Computed values

crystal; space group; case; theory; mean atomic volume [Å³/atom]; experiment
Co3Rh; P2_1/m, no. 11; -3% biaxial strain in the (100) plane; DFT (LDA); 11; -
GeSi3; R3m, no. 160; -1.2% biaxial strain in the (0001) plane; DFT-PBEsol; 20; -
Ru2GeSi; P4/mmm; +1% biaxial strain in the (110) plane; DFT-r2SCAN; 13; -
GeSSe; P3m1, no. 156; -; PET-MAD-S 1.6+D3(BJ) (machine-learned potential); 21; -
PtPdNi2Si4; Pm; -; BLYP; 15; -
Sn4C3Ge; P3m1, no. 156; at 2 GPa; rev-vdW-DF2; 19; -
ScAg2Mg; Fm-3m, no. 225; -; DFT-r2SCAN; 19; -
awaruite (FeNi3); -; -; DFT-r2SCAN; 11; volume = 11.14 Å³/atom (diffraction)
ScGa2AlO6; R3; -2% biaxial strain in the (0001) plane; CHGNet 0.3.0 (machine-learned potential); 10; -
HfSrO3; Cmcm, no. 63; -; PET-MAD-S 1.6+D3(BJ) (machine-learned potential); 14; -
TlAgTe2; I-4m2, no. 119; -; SevenNet-l3i5 (machine-learned potential); 30; volume = 29.23 Å³/atom (diffraction)
WHfO5; Pmn2_1, no. 31; +2% biaxial strain in the (010) plane; DFT-PBE; 15; -
Ge3N4; I-43d; -; DFT-PBEsol; 11; -
Cd4As2S; P3m1, no. 156; -1% biaxial strain in the (0001) plane; DFT-PBEsol; 28; -
ellisite (Tl3AsS3); -; at 4 GPa; PET-OMAD-S (machine-learned potential); 23; Tl3AsS3 (R3m) at ambient pressure: volume = 26.41 Å³/atom (diffraction)
Bi2LaCsO7; P4/mmm, no. 123; -; SevenNet-l3i5 (machine-learned potential); 18; -
CuK2ClBr2; P3m1, no. 156; -; PET-OMat-S (machine-learned potential); 29; -
RuReV2; Fm-3m, no. 225; -; DFT-PBEsol; 13; -
La2Rb3P3; R-3m, no. 166; -; PET-OMAD-S (machine-learned potential); 44; -
YB3O6; Ibam; -2.4% biaxial strain in the (100) plane; r2SCAN+SOC; 9; -
NiK2O2; I4/mmm, no. 139; -3.6% biaxial strain in the (001) plane; SevenNet-l3i5 (machine-learned potential); 20; unstrained NiK2O2 (I4/mmm): volume = 20.06 Å³/atom (diffraction)
GaMoAs; I4mm, no. 107; -; DFT-PBEsol; 15; -
K2PbGeO4; C2; -; DFT (LDA); 16; -
Ta2HfSrO8; Cm, no. 8; +1.5% biaxial strain in the (001) plane; DFT-PBEsol; 14; -
IrRuGeSi; P2_1, no. 4; -; DFT-r2SCAN; 14; -
K4HI3; P4/mmm, no. 123; -; SevenNet-0 (machine-learned potential); 44; -
InSbSeTe2; C2/m, no. 12; -; PBE+D3(BJ); 29; -
BAs; P63/mmc; -; GFN1-xTB (tight binding); 17; BAs (F-43m): volume = 13.63 Å³/atom (diffraction)
AlBN2; Amm2, no. 38; at 2 GPa; PBE+D3(BJ); 10; -
HfO2; P42/nmc; -; DFT-PBE; 11; HfO2 (P21/c): volume = 11.53 Å³/atom (diffraction)
BiTlS2; R-3m, no. 166; -; DFT-r2SCAN; 27; volume = 26.59 Å³/atom (295 K, diffraction)
HgCdO2; P4/mmm, no. 123; -; DFT-PBE; 14; HgCdO2 (C2/m): volume = 15.04 Å³/atom (diffraction)